Simulation summary

Sr2IrVO6 (space group I4/m), +2% biaxial strain in the (110) plane by PBE -> total energy per atom referenced to zero strain 8.232 meV per atom, mean in-plane stress (negative in compression) 5.561 GPa
1T-HfSe2 by HSE06 -> calculated band gap 0.93 eV; vs expt.: band gap = 1.13 eV (1T octahedral layered)